{"formula": "Co3PdPt2", "sg": "P4/mmm", "xc": "r2SCAN meta-GGA", "ρ_calc [g/cm^3]": 14.02, "E_compound − E_competing phases [meV/atom]": 46, "cohesive energy [eV per atom]": 5.01, "total DOS at the Fermi energy [per eV per atom]": 0.70}
{"formula": "KMo5SeS9", "sg": "P-1", "xc": "r2SCAN meta-GGA", "compression modulus [GPa]": 32}
{"formula": "K3NaCu4Se4", "sg": "P4mm", "xc": "HSE06 hybrid DFT", "calculated min. direct gap [eV]": 1.02, "calculated E_g^SOC [eV]": 0.94}
{"formula": "CsYSc4Zr2N8", "sg": "R-3m", "xc": "r2SCAN meta-GGA", "magnetization M [μ_B/atom]": 0.00}
{"formula": "WReO6", "sg": "Fm-3m", "xc": "r2SCAN meta-GGA", "compression modulus [GPa]": 261}
{"formula": "Na3GaAs2", "sg": "Ibam", "case": "(101) face", "xc": "r2SCAN meta-GGA", "surface energy σ [J/m2]": 0.42}
{"formula": "Ca7CuZn8O16", "sg": "Pmn2_1", "xc": "r2SCANh", "ρ_calc [g/cm^3]": 4.94, "E_compound − E_competing phases [meV/atom]": 68}
{"formula": "3R-molybdenum(IV) telluride", "experiment": "MoTe2 (P63/mmc): bulk modulus 39.41 GPa (powder, synchrotron X-ray diffraction in a diamond anvil cell)", "xc": "r2SCAN+rVV10", "compression modulus [GPa]": 39}
{"formula": "Gd7Ti5O20", "sg": "Pmc2_1", "xc": "HSE06 hybrid DFT", "calculated min. direct gap [eV]": 2.62, "calculated E_g^SOC [eV]": 2.62}
{"formula": "trippkeite copper(II) metaarsenite", "case": "(210) face", "xc": "r2SCAN+U+rVV10", "surface energy σ [J/m2]": 0.37}
{"formula": "chi-phase W5Re24", "xc": "r2SCAN meta-GGA", "formation enthalpy [eV per atom]": -0.02}
{"formula": "rock-salt ZrC", "sg": "Fm-3m", "experiment": "shear modulus 164.5 GPa, Young's modulus 400 GPa (ceramic, typical value)", "xc": "r2SCAN meta-GGA", "G [GPa]": 172, "modulus of elasticity [GPa]": 413}